{"formula": "Al2SeS", "sg": "P-6m2", "case": "(0001) biaxial strain, ε = +1.5%", "xc": "PBE+D3(BJ)", "static dielectric constant": 8.3}
{"formula": "Mn2SeTe", "sg": "P2/m", "case": "+3% uniaxial strain along [001]", "xc": "DFT-r2SCAN", "longest distance from Se to its first shell of neighbours [Å]": 2.902, "mean transverse strain [%]": -0.640}
{"formula": "Ni3Te2", "sg": "P2_1/m", "case": "(001) biaxial strain, ε = -0.5%", "xc": "revPBE", "density of states within about 0.2 eV of the Fermi level [states/eV per atom]": 0.983, "energy relative to the unstrained cell [meV/atom]": 0.397, "mean in-plane stress, positive in tension [GPa]": -0.801}
{"formula": "TaNb2C3", "sg": "P-3m1", "xc": "DFT (LDA)", "density of states within about 0.2 eV of the Fermi level [states/eV per atom]": 0.320}
{"formula": "SnO2", "sg": "P3221", "measured": "SnO2 (cassiterite, P42/mnm): density = 6.95 g/cm³ (single crystal)", "xc": "DFT-PBEsol", "density [g/cm³]": 5.071, "mean distance to the nearest neighbour [Å]": 1.957, "lattice constant a [Å]": 5.228, "lattice constant c [Å]": 6.256, "shortest distance from Sn to another atom [Å]": 1.957}
{"formula": "Pt6GeAl", "sg": "P4/mmm", "case": "at 1.5 GPa", "xc": "DFT-PBE", "density of states within about 0.2 eV of the Fermi level [states/eV per atom]": 0.472}
{"formula": "InGa2P3", "sg": "P6_3mc", "xc": "DFT-PBE", "density [g/cm³]": 4.239, "mean distance to the nearest neighbour [Å]": 2.416, "lattice constant a [Å]": 3.985, "lattice constant c [Å]": 19.77, "mean distance from the P site to its 4 nearest neighbours [Å]": 2.453}
{"formula": "CuPt-ordered GaAlAs2", "sg": "R3m", "case": "+3% uniaxial strain along [1-100]", "xc": "SCAN", "volume [Å³ per atom]": 23.1}
{"formula": "Zn2GeTe3", "sg": "P3m1", "xc": "rev-vdW-DF2", "density [g/cm³]": 5.120, "mean distance to the nearest neighbour [Å]": 2.691, "lattice constant a [Å]": 4.328, "lattice constant c [Å]": 11.72, "mean distance from the Te site to its first shell of neighbours [Å]": 2.715}
{"formula": "Rb2CuCl4", "sg": "Cmce", "xc": "vdW-DF-cx", "largest spin moment on one atom [μB]": 0.453}
{"formula": "WMoS4", "sg": "P-6m2", "case": "[0001] axis strained uniaxially by +1.2%", "xc": "PBE+D3(BJ)", "lattice constant a [Å]": 3.150, "lattice constant c [Å]": 12.25, "density [g/cm³]": 6.440, "mean distance to the nearest neighbour [Å]": 2.404, "shortest distance from W to its first shell of neighbours [Å]": 2.408, "longest distance from W to its first shell of neighbours [Å]": 2.408}
{"formula": "BaCaTi2O6", "sg": "P4/mmm", "case": "P4/mmm configuration, 33% heteroatomic pairs", "xc": "MACE-MPA-0 (machine-learned potential)", "volume [Å³ per atom]": 12.4}
{"formula": "Sr3Mn2P2As2", "sg": "C2/c", "xc": "DFT-PBE", "largest spin moment on one atom [μB]": 2.760}
{"formula": "Ag", "case": "[001] axis strained uniaxially by -1%", "measured": "unstrained Ag (Fm-3m): volume = 16.87 Å³/atom (diffraction)", "xc": "EAM (force field)", "volume [Å³ per atom]": 17.1}
{"formula": "TaC", "sg": "F-43m", "measured": "TaC (Fm-3m): bulk modulus = 330 GPa (298 K, isothermal)", "xc": "DFT-PBEsol", "bulk modulus [GPa]": 238}
{"formula": "MgCdW2O8", "sg": "P2", "xc": "DFT-PBE", "mean distance from the Cd site to its 6 nearest neighbours [Å]": 2.290}